DFT results

Formula, Symmetry, Case, Theory, Result, experiment
beta-quartz GeO2, -, -, PBE, density 3.435 g/cm³; mean distance to the nearest neighbour 1.752 Å; lattice constant a 5.427 Å; lattice constant c 5.948 Å; shortest distance from Ge to another atom 1.752 Å, "GeO2 (tetragonal, P42/mnm): density = 6.239 g/cm³ (298 K)"
Ti4C3N, Pm-3m, -1.6% biaxial strain in the (001) plane, PBEsol, density 5.279 g/cm³; mean distance to the nearest neighbour 2.101 Å; shortest distance from N to its first shell of neighbours 2.101 Å; longest distance from N to its first shell of neighbours 2.151 Å; strain normal to the (001) plane 0.730 %, -
Ni4PbSrO6, "Cmmm, No. 65", -, PBE, density 6.272 g/cm³; mean distance to the nearest neighbour 2.003 Å; lattice constant a 3.769 Å; lattice constant b 11.53 Å; lattice constant c 7.625 Å; mean distance from the Ni site to its 4 nearest neighbours 1.887 Å, -
Zr2PbBaO6, "Cm, No. 8", -, LDA, density 7.268 g/cm³; mean distance to the nearest neighbour 2.139 Å; lattice constant a 5.904 Å; lattice constant b 5.838 Å; lattice constant c 8.259 Å; β of the conventional cell 90.12 °, -
Hf3PbBa2O9, "P4/mmm, No. 123", -, PBEsol, density 9.028 g/cm³; mean distance to the nearest neighbour 2.240 Å; lattice constant a 4.145 Å; lattice constant c 12.43 Å; mean distance from the Hf site to its 6 nearest neighbours 2.072 Å, -
Cd2Ag3In3, P-6m2, -, PBE, density 8.474 g/cm³; mean distance to the nearest neighbour 3.003 Å; lattice constant a 6.551 Å; lattice constant c 4.708 Å; mean distance from the Cd site to its 12 nearest neighbours 3.144 Å, -
Zr5TaC4Si2, "P-3m1, No. 164", -, LDA, density 7.215 g/cm³; mean distance to the nearest neighbour 2.349 Å; lattice constant a 3.258 Å; lattice constant c 18.56 Å; mean distance from the Zr site to its first shell of neighbours 2.277 Å, -
beta-brass (ZnCu), "Pm-3m, No. 221", -1.2% equibiaxial strain in (110), r2SCAN, density 8.696 g/cm³; mean distance to the nearest neighbour 2.501 Å; shortest distance from Cu to its first shell of neighbours 2.501 Å; longest distance from Cu to its first shell of neighbours 2.538 Å; strain normal to the (110) plane 0.983 %, "unstrained ZnCu (zhanghengite, Pm-3m): density = 8.32 g/cm³ (calculated from X-ray cell)"
Cd3Ta, "Pm-3m, No. 221", -0.5% equibiaxial strain in (001), r2SCAN, density 11.15 g/cm³; mean distance to the nearest neighbour 3.000 Å; shortest distance from Cd to its first shell of neighbours 3.000 Å; longest distance from Cd to its first shell of neighbours 3.015 Å; strain normal to the (001) plane 0.525 %, -
V2S5, "P2/m, No. 10", 1.5 GPa, PBE, density 2.889 g/cm³; mean distance to the nearest neighbour 2.254 Å; shortest distance from V to another atom 2.196 Å, V2S5 (phase not stated) at ambient pressure: density = 3 g/cm³ (288 to 298 K)
PtSi, "Pm-3m, No. 221", -, r2SCAN, density 12.97 g/cm³; mean distance to the nearest neighbour 2.647 Å; lattice constant a 3.057 Å; shortest distance from Pt to another atom 2.647 Å, "PtSi (MnP type, Pnma): density = 12.394 g/cm³ (X-ray density)"
Tl2V3La3C2, "P-4m2, No. 115", -, PBE, density 7.798 g/cm³; mean distance to the nearest neighbour 2.464 Å; lattice constant a 4.749 Å; lattice constant c 9.462 Å; mean distance from the La site to its 2 nearest neighbours 2.535 Å, -
Ge7Sn, Amm2, -, r2SCAN, density 5.345 g/cm³; mean distance to the nearest neighbour 2.482 Å; lattice constant a 4.095 Å; lattice constant b 8.200 Å; lattice constant c 11.61 Å; mean distance from the Sn site to its 4 nearest neighbours 2.586 Å, -
Rb2S3, "Cmc2_1, No. 36", -, PBE, density 2.763 g/cm³; mean distance to the nearest neighbour 2.588 Å; lattice constant a 7.561 Å; lattice constant b 10.69 Å; lattice constant c 7.950 Å; mean distance from the Rb site to its first shell of neighbours 3.486 Å, "density = 2.68 g/cm³, a = 7.513, b = 10.375, c = 7.769 Å (diffraction, on the paper's own axes)"
NbHf3O8, "P4/mmm, No. 123", -, PBE, density 9.723 g/cm³; mean distance to the nearest neighbour 2.186 Å; lattice constant a 3.580 Å; lattice constant c 10.08 Å; mean distance from the Nb site to its 8 nearest neighbours 2.175 Å, -
PbCsI3, "Pm-3m, No. 221", -, PBEsol, density 4.929 g/cm³; mean distance to the nearest neighbour 3.378 Å; lattice constant a 6.239 Å; mean distance from the Cs site to its 12 nearest neighbours 4.412 Å, a = 6.289 Å (cubic perovskite)
2H-WSSe, "P6_3mc, No. 186", -, PBE+D3(BJ), density 8.808 g/cm³; mean distance to the nearest neighbour 2.452 Å; lattice constant a 3.214 Å; lattice constant c 12.43 Å; mean distance from the W site to its 6 nearest neighbours 2.471 Å, -
B2NAs, "P-6m2, No. 187", -, rev-vdW-DF2, density 3.428 g/cm³; mean distance to the nearest neighbour 1.764 Å; lattice constant a 3.055 Å; lattice constant c 6.627 Å; mean distance from the As site to its 3 nearest neighbours 1.764 Å, -
MgAg2Sc, "Fm-3m, No. 225", -1.2% equibiaxial strain in (110), PBEsol, density 6.531 g/cm³; mean distance to the nearest neighbour 2.842 Å; shortest distance from Sc to its first shell of neighbours 2.852 Å; longest distance from Sc to its first shell of neighbours 2.880 Å; strain normal to the (110) plane 0.917 %, -
CuPb2S3, "P-6, No. 174", -, PBE, density 5.368 g/cm³; mean distance to the nearest neighbour 2.424 Å; lattice constant a 7.002 Å; lattice constant c 4.183 Å; mean distance from the Pb site to its first shell of neighbours 2.892 Å, -
Ta3SbS10, "Pmm2, No. 25", -, PBEsol, density 4.570 g/cm³; mean distance to the nearest neighbour 2.391 Å; lattice constant a 4.678 Å; lattice constant b 4.877 Å; lattice constant c 15.69 Å; mean distance from the S site to its first shell of neighbours 2.458 Å, -
LiAgCl2, "R-3m, No. 166", -, PBEsol, density 4.179 g/cm³; mean distance to the nearest neighbour 2.608 Å; lattice constant a 3.720 Å; lattice constant c 18.47 Å; mean distance from the Li site to its 6 nearest neighbours 2.571 Å, -
AlCu, "P3m1, No. 156", -, PBEsol, density 5.562 g/cm³; mean distance to the nearest neighbour 2.535 Å; lattice constant a 2.746 Å; lattice constant c 8.279 Å; mean distance from the Cu site to its 12 nearest neighbours 2.640 Å, "AlCu (η, C2/m): density = 5.31 g/cm³"
PtGe, "F-43m, No. 216", -, PBEsol, density 10.41 g/cm³; mean distance to the nearest neighbour 2.403 Å; lattice constant a 5.549 Å; mean distance from the Pt site to its 4 nearest neighbours 2.403 Å, -
CdHgZn2Se4, P3m1, P3m1 order with 10% unlike pairs, PBEsol, density 6.199 g/cm³; mean distance to the nearest neighbour 2.514 Å; lattice constant a 4.138 Å; lattice constant c 27.44 Å, -
Cu2PtMn3Sb3, "P3m1, No. 156", -, PBEsol, density 8.533 g/cm³; mean distance to the nearest neighbour 2.596 Å; lattice constant a 4.278 Å; lattice constant c 10.46 Å; mean distance from the Cu site to its 8 nearest neighbours 2.603 Å, -
Na2TaNbO6, R-3, -, r2SCAN, density 5.839 g/cm³; mean distance to the nearest neighbour 2.061 Å; lattice constant a 5.492 Å; lattice constant c 13.58 Å; mean distance from the Na site to its 3 nearest neighbours 2.386 Å, -
ordered CdSnAs0.5P1.5, "Pc, No. 7", -, r2SCAN, density 4.969 g/cm³; mean distance to the nearest neighbour 2.523 Å; lattice constant a 7.246 Å; lattice constant b 8.452 Å; lattice constant c 8.449 Å; β of the conventional cell 125.5 °, -
L12 Al3Lu, -, -1% equibiaxial strain in (001), PBEsol, density 5.968 g/cm³; mean distance to the nearest neighbour 2.915 Å; shortest distance from Lu to its first shell of neighbours 2.915 Å; longest distance from Lu to its first shell of neighbours 2.939 Å; strain normal to the (001) plane 0.590 %, -
Ga4O, "P-43m, No. 215", -, rev-vdW-DF2, density 5.476 g/cm³; mean distance to the nearest neighbour 2.033 Å; lattice constant a 4.472 Å; mean distance from the O site to its 4 nearest neighbours 2.033 Å, -
Tl3Ga3Se5Te, Cm, -, PBE+D3(BJ), density 6.541 g/cm³; mean distance to the nearest neighbour 2.531 Å; lattice constant a 20.05 Å; lattice constant b 3.992 Å; lattice constant c 9.423 Å; β of the conventional cell 115.1 °, -
SnGeC3, R3m, -, r2SCAN, density 6.009 g/cm³; mean distance to the nearest neighbour 1.914 Å; lattice constant a 3.289 Å; lattice constant c 40.24 Å; mean distance from the C site to its 4 nearest neighbours 1.992 Å, -